Computed values

GaMo4S8 (F-43m); GGA-PBE; volume: 18.2 Å³ per atom [lab value: volume 17.77 Å³/atom (diffraction)]
Pb2V2O5(SeO3)2 (P-1, #2); rev-vdW-DF2; volume: 14.1 Å³ per atom [lab value: volume 14.04 Å³/atom (293 K, diffraction)]
Pb5Ge3O11 (P3); PBE0; formation energy: -1.44 eV per atom
hcp Ho; vdW-DF-cx (remark: 4f moments left out); net magnetic moment: 0.00 μB per atom [lab value: saturation moment per atom 10.34 μB (low-temperature saturation magnetization)]